{"compound": "CaNiMnGe2", "space_group": "I-4m2, No. 119", "method": "PET-OMat-S (machine-learned potential)", "incompressibility [GPa]": 67}
{"compound": "Ta2VN3", "space_group": "Amm2", "method": "LAK", "remark": "doubtful: it includes the strain energy of another functional's geometry", "enthalpy of formation [eV per atom]": -1.20}
{"compound": "CaSnTi2O6", "space_group": "Amm2, No. 38", "method": "LDA", "speed of sound (shear waves, polycrystal) [km/s]": 3.237, "Debye characteristic temperature from elastic data [K]": 468.1}
{"compound": "CrGaV2O8", "space_group": "C2/m, No. 12", "method": "SevenNet-l3i5 (machine-learned potential)", "softest optical mode frequency at q = 0 (negative if unstable) [1/cm]": 141.7}
{"compound": "Mn2SnO4", "space_group": "Cmmm", "method": "r²SCAN", "electron effective mass [mₑ]": 0.35}
{"compound": "PNO", "space_group": "Cc", "system": "+1% biaxial strain in the (001) plane", "method": "PBEsol", "calculated lowest direct band-gap energy E_dir [eV]": 5.442}
{"compound": "PbAl2SnO6", "space_group": "Amm2", "method": "PBEsol", "V/N [Å³ per atom]": 11.3}
{"compound": "Sr2Ge4Sb3As", "space_group": "Cm", "method": "r²SCAN", "V/N [Å³ per atom]": 27.5}
{"compound": "Nb5In", "space_group": "P4/mmm, No. 123", "system": "ε_biax = +3.6% in the (001) plane", "method": "r²SCAN", "lattice parameter a [Å]": 3.539, "unit cell dimension c [Å]": 9.249, "calculated density [g/cm3]": 8.303, "average nearest-neighbor distance [Å]": 2.913, "minimum first-shell coordination distance d_min of In [Å]": 2.978, "maximum first-shell In–neighbour separation r_max [Å]": 3.539}
{"compound": "MgZnS2", "space_group": "R-3m", "method": "SevenNet-0 (machine-learned potential)", "softest optical mode frequency at q = 0 (negative if unstable) [1/cm]": 73.13}
{"compound": "Cu2CdHfSe2Te2", "space_group": "Fmm2, No. 42", "system": "+1% biaxial (001) strain at constant perpendicular cell length", "method": "r²SCAN", "strain energy [meV/atom]": 1.956, "mean biaxial stress (tension positive) [GPa]": 1.131}
{"compound": "Cu2HgPbS4", "space_group": "I-42m, No. 121", "system": "ε_biax = -1% in the (001) plane", "method": "r²SCAN", "V/N [Å³ per atom]": 22.1}
{"compound": "Hf3Ru2Pd", "space_group": "P4/mmm, No. 123", "method": "r²SCAN+rVV10", "DOS near E_F (about ±0.2 eV) [states/eV per atom]": 0.565}
{"compound": "ZrTiAg", "space_group": "I4mm, No. 107", "method": "PBEsol", "calculated band gap [eV]": 0.00}
{"compound": "CGe2Pb4Si", "space_group": "I-42m", "method": "r²SCAN", "calculated density [g/cm3]": 7.592, "average nearest-neighbor distance [Å]": 2.491, "lattice parameter a [Å]": 6.063, "unit cell dimension c [Å]": 12.07, "average Si nearest-neighbor distance [Å]": 2.746, "average Pb nearest-neighbor distance [Å]": 2.352}
{"compound": "InB4N3As2", "space_group": "R3m, No. 160", "method": "r²SCAN", "DOS near E_F (about ±0.2 eV) [states/eV per atom]": 0.055}
{"compound": "Sc4GeSe2O", "space_group": "P2/m, No. 10", "method": "MACE-MPA-0 (machine-learned potential)", "incompressibility [GPa]": 83}
{"compound": "NaAlTe2", "space_group": "R-3m, No. 166", "method": "r²SCAN", "orientationally averaged effective hole mass (harmonic average) [mₑ]": 0.396}
{"compound": "cadmoselite (cadmium selenide)", "method": "optB86b-vdW", "V/N [Å³ per atom]": 29.0, "expt.": "volume 28.05 Å³/atom (diffraction)"}
{"compound": "Sc4YN5", "space_group": "Immm", "method": "PBEsol", "V/N [Å³ per atom]": 11.8}
{"compound": "In5GaP5As", "space_group": "P3m1, No. 156", "system": "ε_biax = +1% in the (11-20) plane", "method": "GFN1-xTB (tight binding)", "V/N [Å³ per atom]": 26.2}
{"compound": "Fe3Ni4Ga", "space_group": "P4/mmm, No. 123", "method": "HISS", "remark": "doubtful: it relaxed to a cell whose proportions differ from the given one's by over 8%", "net magnetization [Bohr magnetons per atom]": 1.57}
{"compound": "TaFe2Ni", "space_group": "P4/mmm", "system": "at 2.5 GPa", "method": "PBEsol", "softest optical mode frequency at q = 0 (negative if unstable) [1/cm]": 169.2}
{"compound": "ordered Ga0.4Al0.6P0.6As0.4", "space_group": "R3m, No. 160", "system": "ε_biax = +0.5% in the (0001) plane", "method": "r²SCAN", "static k value": 10.8}